First-principles data

When intermetallic RuFe3Zn4 (P4/mmm, tetragonal) (on the lattice of RuFe3Al4) is calculated with LDA, the magnetic moment is 0.78 Bohr magnetons per atom. We ran HSE06 on Ba3Gd2Se6 (I4/mmm) (on the lattice of Ba3Lu2Se6) and found that its magnetic moment is 1.27 Bohr magnetons per atom. When calcium manganese oxide (CaMn2O5) (Pmmn, orthorhombic) (+1% uniaxial strain along [001]) is calculated with AM05, the magnetic moment is 0.00 Bohr magnetons per atom. When manganese telluride (MnTe3) (P2_1/m, monoclinic) is calculated with optB88-vdW, the magnetic moment is 0.58 Bohr magnetons per atom. We ran PBEsol on Ni4Rh (I4/m) and found that its magnetic moment is 0.69 Bohr magnetons per atom. When ZrCrP (Pnma) is calculated with r2SCAN+rVV10, the magnetic moment is 0.00 Bohr magnetons per atom. When Al2 Co1 Cu1 Ir2 Ti2 (P-4m2, tetragonal) (spins parallel) is calculated with r2SCAN, the magnetic moment is 0.18 Bohr magnetons per atom. When LaFe2Ga (P63/mmc) (spins ferromagnetic) is calculated with r2SCAN, the magnetic moment is 1.10 Bohr magnetons per atom. When intermetallic Fe2Ni3Cu (P4/mmm, tetragonal) is calculated with r2SCAN, the magnetic moment is 1.23 Bohr magnetons per atom. When intermetallic Rh5Fe (P4/mmm, tetragonal) is calculated with r2SCAN (remark: not the ground state), the magnetic moment is 0.55 Bohr magnetons per atom. When intermetallic CrCo2Ni9 (P4/mmm, tetragonal) is calculated with HISS, the magnetic moment is 1.12 Bohr magnetons per atom. We ran r2SCAN on manganese iron cobalt silicide (MnFeCo2Si2) (Pmc2_1, orthorhombic) and found that its magnetic moment is 1.08 Bohr magnetons per atom. We ran WC on trirutile CuTa2O6 and found that its magnetic moment is 0.11 Bohr magnetons per atom. We ran r2SCAN on intermetallic ReRh5Ni2 (I4/mmm, tetragonal) (at 16 GPa) and found that its magnetic moment is 0.19 Bohr magnetons per atom. When As1 Mn1 O1 Rh1 (Pmmn, orthorhombic) (spins up-down-up-down) is calculated with LDA, the magnetic moment is 0.00 Bohr magnetons per atom. We ran PBEsol on Li3CrO8 (I-42m) and found that its magnetic moment is 0.08 Bohr magnetons per atom. When manganese cobalt silicide (Mn2CoSi) (F-43m, cubic) is calculated with r2SCAN+rVV10, the magnetic moment is 2.13 Bohr magnetons per atom. We ran HSE06 on YMnCuSb2 (I-4m2) (remark: not the ground state) and found that its magnetic moment is 0.84 Bohr magnetons per atom. When intermetallic CrRuIrGa (R3m, rhombohedral) (-1% uniaxial strain along [1-100]) is calculated with PBEsol, the magnetic moment is 0.00 Bohr magnetons per atom. We ran PBEsol on calcium cobalt copper boride (CaCo3CuB) (P6/mmm, hexagonal) (+1.5% biaxial strain in the (0001) plane, other dimensions held) and found that its magnetic moment is 0.42 Bohr magnetons per atom. When cobalt boride (Co2B) (I4/mcm, tetragonal) is calculated with PBEsol (remark: doubtful: two programs disagree under PBEsol), the magnetic moment is 0.61 Bohr magnetons per atom. In experiments on Co2B (I4/mcm), the saturation moment per atom is 0.507 μB (printed per 3d atom). When nickel titanium oxide (NiTiO3) (Pnma, orthorhombic) is calculated with PBEsol, the magnetic moment is 0.40 Bohr magnetons per atom. Experiment gives NiTiO3 (R-3) a saturation moment per atom of 0.446 μB (in a saturating field, 1.5 K, pulsed-field magnetisation). We ran HSE06 on CuCo3Ni2 (Amm2) and found that its magnetic moment is 1.24 Bohr magnetons per atom. When Cl3 F1 Mn1 Tl2 (Immm, orthorhombic) is calculated with vdW-DF2 (remark: not the ground state), the magnetic moment is 0.71 Bohr magnetons per atom. We ran r2SCAN on intermetallic MnRu2Li (R-3m, rhombohedral) and found that its magnetic moment is 0.00 Bohr magnetons per atom. We ran LDA on ErLi2Au3 (P4/mmm) (remark: not the ground state) and found that its magnetic moment is 0.39 Bohr magnetons per atom. We ran LDA on Se2 Te4 V1 W2 (P3m1, trigonal) and found that its magnetic moment is 0.07 Bohr magnetons per atom. We ran LDA on iron oxide (FeO) (P6_3/mmc, hexagonal) and found that its magnetic moment is 1.99 Bohr magnetons per atom. We ran PBEsol+SOC on yttrium cobalt nickel germanide (Y2CoNi4Ge3) (P-4m2, tetragonal) (remark: doubtful) and found that its magnetic moment is 0.21 Bohr magnetons per atom. We ran AM05 on intermetallic TaWCo3Cu (R3m, rhombohedral) (remark: doubtful: the result may owe much to the strain of another method's geometry) and found that its magnetic moment is 0.27 Bohr magnetons per atom. When As2 Fe3 O8 (P-1, triclinic) (+1% biaxial strain in the (001) plane) is calculated with HSE06, the magnetic moment is 0.92 Bohr magnetons per atom. We ran PBEsol on intermetallic Rh3Co5 (I-4m2, tetragonal) (on the lattice of Rh3Ir5) and found that its magnetic moment is 1.50 Bohr magnetons per atom.